DFT results

When Hg3As2Cl2 in P-1 is calculated with GW (G0W0@HSE06), the computed energy gap is 1.6 eV.
We ran HISS on L12 VRh3 (-2.4% uniaxial strain along [001]) and found that its computed energy gap is 0.0 eV.
When Li2InAlSe4 in I-4, #82 is calculated with r2SCAN+D3(BJ), the computed energy gap is 2.8 eV.
We ran PBEsol on HfTaN2 in I41/amd, #141 and found that its computed energy gap is 0.0 eV.
We ran r2SCAN+D3(BJ)+SOC on wurtz-stannite Ag2CdSiS4 (-1.2% biaxial strain in the (010) plane) and found that its computed energy gap is 1.6 eV. In the lab, unstrained Ag2CdSiS4 (Pmn21) shows a band gap of 2.56 eV (powder, diffuse reflectance).
When Hf3NbC4 in Cmmm, #65 is calculated with PBEsol, the computed energy gap is 0.0 eV.
When h-BN in P63/mmc (+0.75% uniaxial strain along [1-100]) is calculated with RS-DDH, the computed energy gap is 6.3 eV. In the lab, unstrained BN (hexagonal, P63/mmc) shows a band gap of 6.4 eV (approximate).
We ran LDA on Al2Se5 in C2/m, #12 and found that its computed energy gap is 1.1 eV.
When Hf2S3 in R-3m, #166 is calculated with HSE06, the computed energy gap is 0.0 eV.
We ran HSEsol on InB4P5 in R3m and found that its computed energy gap is 0.0 eV.
When HfPtNiZn in F-43m, #216 (+1% biaxial strain in the (111) plane) is calculated with HSE06, the computed energy gap is 0.0 eV.
When Zn4SSe3 in P-43m, #215 (at 6 GPa) is calculated with DD-r2SCANH, the computed energy gap is 3.2 eV.
When VTiCN in P4/nmm, #129 is calculated with PBEsol, the computed energy gap is 0.0 eV.
We ran HSE06 on monoclinic CaGe2O5 (+1% biaxial strain in the (001) plane) and found that its computed energy gap is 4.5 eV.
We ran HSE12 on SrPdP in I41md, #109 (-0.5% uniaxial strain along [100]) and found that its computed energy gap is 0.0 eV.
When Ru3Ga in I4/mmm, #139 (on the lattice of Mn3Ga) is calculated with PBEsol, the computed energy gap is 0.0 eV.